Calculated properties

1. B1 indium nitride: PBEsol arithmetic mean of the Voigt and Reuss shear moduli 105.8 GPa, E_VRH 265.8 GPa, E − EWZ 167.8 meV atom⁻¹, Poisson's ratio (Hill) 0.256, longitudinal sound velocity vl (polycrystalline) 6.140 km s⁻¹, S-wave velocity of the polycrystalline material 3.516 km s⁻¹
2. trigonal silver bismuth selenide (space group P3m1, no. 156): SevenNet-l3i5 (machine-learned potential) (remark: doubtful: it relaxed to a cell whose proportions differ from the given one's by over 8%) volume per atom 33 A^3/atom; vs measured: AgBiSe2 (R-3m): volume = 24.77 Å³/atom (diffraction)
3. Mo3W5N8 (space group P-3m1): PET-OMat-S (machine-learned potential) (remark: doubtful: the cells may differ in a second way, such as a distortion that only some of them made, so their differences needn't come from the stated change) volume per atom 10 A^3/atom
4. hexagonal Ga2AlSb3 (space group P63mc, no. 186): PET-OMat-S (machine-learned potential) formation energy per atom -0.1 eV/atom
5. tetragonal Ca2SbTaO6 (space group I4/m, no. 87), at 4 GPa: r2SCAN+D3(BJ) orientationally averaged effective hole mass (harmonic average) 0.358 mₑ
6. Bi4S3Se3, nanosheet: PBE calculated Eg 1.3 eV
7. tetragonal Mn3Se2 (space group P4mm, no. 99): PBEsol formation energy per atom -0.2 eV/atom
8. La2CuAl (space group P4/mmm), -0.5% uniaxial strain along [001]: PET-OMAD-S (machine-learned potential) (remark: doubtful: it relaxed to a cell whose proportions differ from the given one's by over 8%) elastic strain energy 0.036 meV atom⁻¹, σ (uniaxial, tension positive) -0.119 GPa
9. hexagonal NiAl9 (space group P-6m2, no. 187): EAM (force field) bulk elastic modulus 82 GPa
10. rhombohedral CoPd (space group R-3m, no. 166): PBE D_calc 10.27 g/cm³, ⟨dNN⟩ 2.648 Å, lattice parameter along the a axis 2.680 Å, length of lattice vector c 12.89 Å, Co-site bond length averaged over the 12 nearest neighbours 2.664 Å
11. SnCuO2, nanosheet, +1.5% uniaxial strain in its plane, at right angles to a shortest lattice vector: PBE elastic strain energy 0.561 meV atom⁻¹, uniaxial stress (tension positive) 0.544 N/m
12. Ga3B2P5 (space group R3m): LDA calculated minimum vertical band gap 1.016 eV